formula, symmetry, case, functional, remark, result, observed
Zn2SeTe, R3m, -, Stillinger-Weber (force field), -, elastic tensor component C44 28.31 GPa; Poisson's ratio (Voigt–Reuss–Hill average) 0.316; polycrystalline longitudinal sound velocity 4.722 km/s; v_t (polycrystal) 2.448 km/s; elastic Debye temperature θ_D 276.6 K, -
rhombohedral S3SiZn, "R3c, rhombohedral", -, PBE+D3, -, theoretical bandgap 0.4 eV, -
cubic C4SiSn3, "P-43m, cubic", +1% biaxial strain in the (001) plane, RPBE, "doubtful: the k-points may have missed a band edge, or a crossing of bands", electron effective mass m* 0.38 m0, -
YScSi2O7, C2, -, MS2, -, theoretical E_g (direct) 5.235 eV, -
cubic Mg4O8PbSi, "F-43m, cubic", +2% biaxial strain in the (111) plane, HSE06@PBE, -, theoretical bandgap 3.2 eV, -
cubic AuGaScY, "P-43m, cubic", +1.6% biaxial strain in the (001) plane, PBEsol, -, energy relative to the unstrained structure 1.803 meV/atom; ⟨σ_∥⟩ (tension positive) 1.190 GPa, -
monoclinic InO6Sc2Y, "Cm, monoclinic", -, SevenNet-0 (machine-learned potential), -, lowest ω_opt(Γ) (< 0 if imaginary) 52.55 1/cm, -
cubic lanthanum vanadite, "Pm-3m, cubic", -, PBEsol, not the ground state; doubtful, total magnetic moment per atom 0.1 μ_B/atom, -
monoclinic hafnium molybdate, "C2/c, monoclinic", -, PBEsol, -, lattice parameter a 11.48 angstrom; b 7.771 angstrom; unit-cell parameter c 7.392 angstrom; ρ 5.924 g/cm3; ⟨d_NN⟩ 1.828 angstrom; β (conventional cell) 122.1 deg, "a = 11.414, b = 7.91, c = 7.439 Å (powder X-ray diffraction, on the paper's own axes)"
hexagonal NbS4Sb, "P-6m2, hexagonal", -, PBE+D3(BJ), -, V/N 20 A^3/atom, -
trigonal MoP3TaW, "P3m1, trigonal", -, r²SCAN, -, density of states within about 0.2 eV of the Fermi energy 0.420 states/eV per atom, -
trigonal AsGa2InSb2, "P3m1, trigonal", -0.5% biaxial strain in the (11-20) plane, PBEsol, -, lattice parameter a 4.304 angstrom; unit-cell parameter c 10.58 angstrom; ρ 5.578 g/cm3; ⟨d_NN⟩ 2.609 angstrom; minimum first-shell coordination distance d_min of In 2.622 angstrom; longest In–neighbour distance in the first coordination sphere 2.736 angstrom, -
tetragonal BiMnNa, "P4/nmm, tetragonal", -, r²SCAN, -, maximum atom-resolved spin moment 4.192 Bohr magnetons, "ordered moment 4.5 μB (powder, for Mn, 16 K, neutron diffraction)"
monoclinic CaMnTe2, "C2/m, monoclinic", "-2.25% uniaxial strain along [010], other dimensions held", PBE, -, ⟨d_NN⟩ 2.959 angstrom; minimum first-shell coordination distance d_min of Mn 2.897 angstrom; longest Mn–neighbour distance in the first coordination sphere 2.972 angstrom, -
YPt3B, R-3m, -, PET-OMat-S (machine-learned potential), -, V/N 16 A^3/atom, -
orthorhombic GeSi3W2, "Amm2, orthorhombic", +2.4% biaxial strain in the (001) plane, r²SCAN, -, density of states within about 0.2 eV of the Fermi energy 0.094 states/eV per atom; energy relative to the unstrained structure 23.72 meV/atom; ⟨σ_∥⟩ (tension positive) 11.03 GPa, -
rhombohedral Mg2S4SeZn3, "R3m, rhombohedral", "+4.5% uniaxial strain along [11-20], other dimensions held", PBE, -, harmonic mean of the directional hole effective masses 0.637 m0; energy relative to the unstrained structure 11.88 meV/atom; uniaxial stress σ (positive in tension) 3.856 GPa, -
tetragonal Ge2Si, "I4/mmm, tetragonal", -, PBE, -, density of states within about 0.2 eV of the Fermi energy 0.437 states/eV per atom; mean magnitude of the group velocity on the Fermi surface 11.18 10⁵ m/s; energy relative to the P3m1 phase 372.4 meV/atom, -
orthorhombic Al2GaN6Sc3, "Amm2, orthorhombic", +2.4% biaxial strain in the (100) plane, r²SCAN, -, lattice parameter a 4.357 angstrom; b 3.547 angstrom; unit-cell parameter c 18.99 angstrom; ρ 3.876 g/cm3; ⟨d_NN⟩ 2.017 angstrom; minimum first-shell coordination distance d_min of Sc 2.094 angstrom, -
tetragonal NbO4Ti, "P-4m2, tetragonal", -, PBE, -, "ρ 5.386 g/cm3; ⟨d_NN⟩ 1.961 angstrom; lattice parameter a 3.476 angstrom; unit-cell parameter c 5.227 angstrom; ⟨d_NN⟩ (Ti site, 4-fold coordination) 1.966 angstrom", -
tetragonal CaO6SrTi2, "P4/mmm, tetragonal", -, PBE, -, heat of formation -3.1 eV/atom, -
tetragonal FeMnNi6, "P4/mmm, tetragonal", +1.2% biaxial strain in the (001) plane, PBE, -, density of states within about 0.2 eV of the Fermi energy 0.722 states/eV per atom; spin polarization around the Fermi energy -43.72 %; maximum atom-resolved spin moment 3.367 Bohr magnetons; energy relative to the unstrained structure 2.358 meV/atom; ⟨σ_∥⟩ (tension positive) 2.657 GPa, -
tetragonal AgAl3, "P4/mmm, tetragonal", -, PBE, -, heat of formation 0.0 eV/atom, -
rhombohedral CSi2Sn, "R3m, rhombohedral", at 8 GPa, rev-vdW-DF2, -, V/N 15 A^3/atom, -
monoclinic GaInNSb, "Pm, monoclinic", -, SCAN, -, density of states within about 0.2 eV of the Fermi energy 0.198 states/eV per atom, -
low quartz (silica), -, -, SevenNet-0 (machine-learned potential), -, V/N 13 A^3/atom, volume 12.62 Å³/atom (diffraction)
orthorhombic In3Sn, "Cmmm, orthorhombic", +1.5% biaxial strain in the (010) plane, PET-OMAD-S (machine-learned potential), doubtful: it relaxed to a cell whose proportions differ from the given one's by over 8%; without LO-TO splitting, maximum zone-center phonon frequency (no LO-TO splitting) 112 1/cm, -
monoclinic SSeSn3Te, "C2, monoclinic", C2 order with 57% unlike pairs, PBE, -, V/N 29 A^3/atom, -
rhombohedral BeGeP2, "R3m, rhombohedral", -, LDA, -, "ρ 3.517 g/cm3; ⟨d_NN⟩ 2.181 angstrom; lattice parameter a 3.641 angstrom; unit-cell parameter c 17.72 angstrom; ⟨d_NN⟩ (P site, 4-fold coordination) 2.239 angstrom", -
Pt3Al, Pm-3m, -1.5% uniaxial strain along [110], EAM (force field), -, energy relative to the unstrained structure 2.029 meV/atom; uniaxial stress σ (positive in tension) -2.945 GPa, -
hexagonal C2SiTi, "P63mc, hexagonal", -2% biaxial strain in the (0001) plane, PET-MAD-S 1.6 (machine-learned potential), -, energy relative to the unstrained structure 10.41 meV/atom; ⟨σ_∥⟩ (tension positive) -7.127 GPa, -
WZ indium phosphide, -, -, r²SCAN, -, arithmetic mean of the Voigt and Reuss shear moduli 34.30 GPa; modulus of elasticity (Hill average) 88.11 GPa; elastic tensor component C11 117.8 GPa; elastic tensor component C12 48.95 GPa; elastic tensor component C13 35.98 GPa, "InP (F-43m): shear modulus 34.3 GPa (isotropic average of measured elastic constants), Young's modulus 95 GPa (polycrystal)"